Calculated properties

[B3LYP] HfO6Pb2Ti [Amm2, orthorhombic]: calculated E_g^dir = 3.907 eV
[RPBE] B2 MgY [Pm-3m, cubic], started as Pmma: cell volume per atom = 28.5 Å3/atom; vs measured: volume 27.20 Å³/atom (diffraction)
[LDA+U] low-temperature 2H-BaMnO3: maximum site-projected spin moment = 2.962 μB; vs measured: ordered moment 1.31 μB (for Mn, at 1.7 K, by neutron diffraction, on a powder)
[PET-OMAD-S (machine-learned potential)] Nb2AsP [Imm2] (remark: without LO-TO splitting): maximum zone-center phonon frequency (no LO-TO splitting) = 361 cm^-1
[PBE0@PBE] Ta3NbO10 [Pm], -3.6% biaxial strain in the (001) plane, other dimensions held: calculated E_g^dir = 5.573 eV
[PBE+D3] AlGaLi2O4 [C2/m, monoclinic], -1% biaxial strain in the (001) plane: cell volume per atom = 8.4 Å3/atom
[WC] Cd3STe2 [P-3m1]: N(E) within ~0.2 eV of E_F = 0.288 states/eV per atom
[LDA] ZrCu2Cd [Fm-3m] (remark: doubtful: it includes the strain energy of another functional's geometry): enthalpy of formation = -0.17 eV atom⁻¹
[Stillinger-Weber (force field)] CdHgTe2 [P3m1], +1.5% biaxial strain in the (0001) plane, other dimensions held: E_strain = 4.627 meV per atom, average in-plane stress (tensile positive) = 1.422 GPa
[PBE+D3(BJ)] InTe [P63/mmc, hexagonal]: bulk modulus K = 45 GPa; vs measured: InTe (I4/mcm): bulk modulus 28.7 GPa (high-pressure diffraction)
[PET-MAD-S 1.6 (machine-learned potential)] Cl2LaP2Ta [R-3m, rhombohedral], at 2 GPa (remark: doubtful: it relaxed to a cell whose proportions differ from the given one's by over 8%): cell volume per atom = 22.3 Å3/atom
[WC] antiperovskite Co3SnC [Pm-3m], no spin: N(E) within ~0.2 eV of E_F = 1.176 states/eV per atom
[PBEsol] Ba2HfO4 [I4/mmm, tetragonal]: cell length a = 4.157 Å, lattice constant c = 13.40 Å, mass density = 7.413 g/cm^3, average nearest-neighbour interatomic distance = 2.242 Å
[PBE+D3] Ag: cell volume per atom = 16.9 Å3/atom; vs measured: volume 16.87 Å³/atom (diffraction)
[PBEsol] AlAsGaP [Pmc21, orthorhombic], at 1.5 GPa: first-shell As bond distance (max.) = 2.438 Å, change in cell volume = -1.826 %
[LDA] ZrSiCSn [Pmn21]: N(E) within ~0.2 eV of E_F = 0.568 states/eV per atom
[MACE-MPA-0 (machine-learned potential)] Cd2TeS [P4/mmm]: lowest zone-center optical phonon frequency (negative if imaginary) = -74.64 cm^-1
[GFN1-xTB (tight binding)] Ir: polycrystalline shear modulus in the Voigt-Reuss-Hill approximation = 109.4 GPa, E_VRH = 280.0 GPa, stiffness matrix element C11 = 350.1 GPa, stiffness matrix element C12 = 142.5 GPa, stiffness matrix element C44 = 113.3 GPa; vs measured: shear modulus 220 GPa (298 K), Young's modulus 524 GPa (bulk value), C11 580 GPa (single crystal, 300 K), C12 242 GPa (single crystal, 300 K), C44 256 GPa (single crystal, 300 K)
[PBE] HfO6SnSr2 [I4/m, tetragonal]: calculated band gap E_g = 3.88 eV
[PBE] C14GeSn [P-42m, tetragonal] (remark: without LO-TO splitting): maximum zone-center phonon frequency (no LO-TO splitting) = 1181 cm^-1
[PBE+D3(BJ)] PtSe4Zr [P-3m1, trigonal]: enthalpy of formation = -0.85 eV atom⁻¹
[PBE+D3(BJ)] NaSbTe2 [R-3m, rhombohedral], +3.6% uniaxial strain along [0001], other dimensions held: E_strain = 5.337 meV per atom, stress along the uniaxial loading direction (positive for tension) = 1.463 GPa
[SevenNet-l3i5+D3(BJ) (machine-learned potential)] CdO4Zn3 [Amm2, orthorhombic], +1.5% biaxial strain in the (001) plane: cell volume per atom = 13.3 Å3/atom
[PBE] GeSc2Se2Te2 [Imm2, orthorhombic], -2.4% uniaxial strain along [001]: first-shell Se bond distance (max.) = 2.905 Å, average transverse strain = 0.261 %
[SevenNet-0 (machine-learned potential)] BiCaEu [I4/mmm, tetragonal]: bulk modulus K = 25 GPa
[PBE] hexagonal BN, at 4.5 GPa (remark: doubtful): m_h* (harmonic average over directions) = 0.868 m0
[PBE] GeO4Si [Cmmm, orthorhombic], +0.5% uniaxial strain along [100]: total (electronic + ionic) dielectric constant = 13.6
[PBE+D3(BJ)] BrIn2P [Pmn21, orthorhombic], +1.5% uniaxial strain along [100]: cell length a = 3.915 Å, lattice constant b = 11.19 Å, lattice constant c = 5.433 Å, mass density = 4.752 g/cm^3, average nearest-neighbour interatomic distance = 2.668 Å, shortest bond length from Br to its first coordination sphere = 2.767 Å
[LDA] L10 NiFe [P4/mmm]: net magnetic moment μ = 1.62 μB/atom; vs measured: Fe0.5Ni0.5 (alloy, Fm-3m): saturation moment per atom 1.69 μB (experimental value quoted from Swartzendruber et al.)
[PBEsol] rhombohedral Sb [R-3m]: highest zone-center phonon frequency of the computed cell = 140.8 cm^-1
[MACE-MPA-0 (machine-learned potential)] CaHfHg3Pd7 [Pm, monoclinic]: enthalpy of formation = -0.37 eV atom⁻¹
[LDA] WMoTe4, sheet: calculated E_g^dir = 1.061 eV